Calculated properties

Zn₂Ga₂S₅ [C2] by HSE06 hybrid DFT -> calculated minimum direct band gap 3.34 eV
Ca₃Ga₂P₄ [C2/c] by HSE06 hybrid DFT -> calculated minimum direct band gap 1.78 eV, calculated band gap in the presence of spin-orbit coupling 1.68 eV
CsSi3BP4 [P21/m] by HSE06 hybrid DFT -> calculated minimum direct band gap 2.22 eV, calculated band gap in the presence of spin-orbit coupling 2.16 eV
Ba₃HfNb₄O₁₅ [P4bm] by HSE06 hybrid DFT -> calculated minimum direct band gap 3.68 eV
Bi₂ZnTiMoO₉ [C2] by HSE06 hybrid DFT -> calculated minimum direct band gap 3.28 eV, calculated band gap in the presence of spin-orbit coupling 3.02 eV
Ta₂O₅ [P2/m] by HSE06 hybrid DFT -> calculated minimum direct band gap 4.25 eV; vs experiment: Ta2O5 (Amm2): band gap = 4.0 eV (powder, diffuse reflectance)
RaTe [Cmcm] by HSE06+D3 -> calculated minimum direct band gap 2.22 eV, calculated band gap in the presence of spin-orbit coupling 2.02 eV, D_calc 7.19 g/cm^3, E_hull (compound itself excluded from the hull) 63 meV atom⁻¹
AlSbO₄ [I4₁md] by HSE06 hybrid DFT -> calculated minimum direct band gap 3.52 eV